Formula  Space group  Case  Method  Remark  Calculated band gap [eV]  measured
Al3InGaN5  R3m  -  HSE03  -  3.75  -
CdCl2  R-3m  (0001)-plane biaxial strain: +1%  r2SCAN+D3(BJ)-ATM  -  4.09  unstrained CdCl2 (R-3m): band gap 6.4 eV (single crystal, near-normal-incidence reflectance)
ScAl2N3  Cm  -  HSEsol  -  4.75  -
Co2FeSi6  P-3m1  -  r2SCAN  -  0.00  -
Zn3CdSSe3  R3m  +1% axial strain in the [1-100] direction  PBE0@PBE  -  2.78  -
La2YAlO6  Pm  -  PBE  -  3.22  -
Li2GeWO6  R-3  (10-10)-plane biaxial strain: +1.2%  r2SCAN  -  2.90  -
monoclinic HfO2  -  -  PBE0@PBE  -  6.59  band gap 5.7 eV (monoclinic)
ordered Cd0.5Zn0.5S  P3m1  -1.2% axial strain in the [0001] direction  HSE06@PBE  -  2.50  -
NiCu2O3  P42/mmc  -1.2% axial strain in the [110] direction  MS2  -  0.00  -
Ni3PdGe4  Pm  10 GPa  r2SCAN  -  0.00  -
Sc4InAlN6  C2/m  -1% uniaxial strain along [001]  PBE0  -  2.73  -
Pb3ZnMn2Sr2  I4mm  -  r2SCAN  -  0.00  -
SnPb3S2Se2  Pmmm  -1% axial strain in the [100] direction  HSEsol  -  0.21  -
demicheleite-(Br) (BiSBr)  -  -  PBEsol+D3  -  1.87  band gap 1.88 eV (SbSI type)
Ti2SrCaO6  Pmm2  +0.75% axial strain in the [100] direction  r2SCANh  -  3.28  -
ordered Ge0.5Sn2.5N4  F-43m  -  PW91  doubtful: the gap is so narrow that the bands may be crossed or inverted  0.11  -
cubic VSrO3  Pm-3m  ferromagnetic configuration  HSE06  -  0.00  -
SnGeSeTe  -  sheet, +0.8% uniaxial strain in its plane, at right angles to a shortest lattice vector  PBE  -  0.65  -
trigonal FePO4  -  (11-20) in-plane biaxial strain of -1.5%, no out-of-plane cell relaxation  PBE0  not the ground state  4.81  -
ordered PdSe0.75S1.25  R3  (0001)-plane biaxial strain: +1.6%  PBE  -  0.00  -
NaLiMg2F6  Amm2  -  MS2  -  7.63  -
NaSb  P21/c  -0.8% biaxial strain in the (100) plane  r2SCAN+rVV10  -  0.65  unstrained NaSb (P21/c): band gap 0.82 eV
Ta2LiRbO6  Pmm2  ε = +2% along [100], all other strain components zero  SCAN  -  2.52  -
CrLiTe2  P-3m1  -  vdW-DF-cx  -  0.00  -
YLuZr2O7  Imma  -  r2SCAN  -  3.07  -
AlInO3  I4/mcm  -  PBE  -  0.91  -
ordered Sc0.75In0.25N  Cmmm  +1% axial strain in the [001] direction  GW (G₀W₀@PBE)  -  1.68  -
KBiNb2O6  P4/mmm  at 5 GPa  PBE  -  0.00  -
AuLuGe  P63mc  -  SCAN  -  0.00  -
Pb2ScSbO6  P4/mmm  P4/mmm-type order, 67% pairs of dissimilar atoms  r2SCANh  -  3.35  -
Ru5NbAl4  P4/m  strained +1.5% in shear between [110] and [001]  PBEsol  -  0.00  -